Simulation summary

formula; space group; experimental value; functional; remark; result
rock-salt NaF; Fm-3m, No. 225; shear modulus = 30.7 GPa, Young's modulus = 76 GPa, Poisson's ratio = 0.24 (cubic, 293 K, polycrystal average from single-crystal data), C11 = 96 GPa (single crystal, 298 K, adiabatic), C12 = 22.9 GPa (4.2 K); r2SCAN+rVV10; -; "isotropic modulus of rigidity 36.8 GPa; polycrystalline elastic modulus E 90.8 GPa; Poisson coefficient ν in the isotropic approximation 0.235; elastic modulus C11 127 GPa; elastic modulus C12 22.0 GPa; elastic modulus C13 22.0 GPa"
ZnSc2S4; Fd-3m, No. 227; band gap = 2.07 eV (powder, diffuse reflectance); revTPSS; -; theoretical E_gap 0.64 eV
pyrite-type OsS2; Pa-3; formation enthalpy = -34.9 kcal/mol (298 K); revTPSS; -; formation energy from the elements -0.29 eV per atom
InVO4; Cmcm; volume = 13.53 Å³/atom (diffraction); revTPSS; -; mean atomic volume 13.8 Å³ per atom
Nb3Se5Cl7; P21/m, No. 11; -; SCAN; -; "unit-cell parameter a 7.905 angstrom; unit-cell parameter b 12.694 angstrom; c 8.291 angstrom; ∠(a, c) 108.09 °"
BaTm2ZnO5; Pnma; -; RPBE; -; formation energy from the elements -2.72 eV per atom
B2 TiRu; Pm-3m, No. 221; formation enthalpy = -154 kJ/mol, or -0.798 eV per atom (by calorimetry); DFT (r2SCAN); -; formation energy from the elements -0.84 eV per atom
CeTe3; Cmcm; -; optB88-vdW; in its own antiferromagnetic order; magnetic moment per atom 0.00 μ_B/atom
alpha-La2S3; -; La2S3 (phase not stated): band gap = 2.7 eV; B3LYP; -; theoretical E_gap 2.38 eV
double perovskite Ba2YTaO6; Fm-3m, No. 225; -; PBE0; -; formation energy from the elements -3.32 eV per atom
Ag3VO4; C2/c, No. 15; a = 10.176, b = 4.978, c = 10.214 Å (single crystal, 100 K, single-crystal X-ray diffraction, on the paper's own axes); DFT (r2SCAN); -; "unit-cell parameter a 10.089 angstrom; unit-cell parameter b 4.990 angstrom; c 10.203 angstrom; ∠(a, c) 115.63 °"
kagome-staircase Ni3V2O8; -; ordered moment = 2.28 μB (single crystal, for Ni, 0.1 K, single-crystal neutron diffraction); hybrid DFT (HSE06); -; spin moment per Ni atom 1.70 Bohr magnetons
B2 RuAl; -; -; HSE06+D3; -; "elastic modulus C33 397 GPa; elastic modulus C44 147 GPa; elastic modulus C66 147 GPa"
BiMn2O5; Pbam; -; revPBE+D3; "D3 may have made this false; of the electrons alone, at long wavelengths"; "refractive index (RI) 3.12; refractive index anisotropy (Δn) 0.189"
wakefieldite (YVO4); -; -; DFT-PBE; the highest of several in any direction; ωLO(Γ) 927 1/cm
Ni3S2; R32; a = 5.731, c = 7.119 Å (diffraction); PBE0; -; "unit-cell parameter a 5.671 angstrom; c 7.040 angstrom"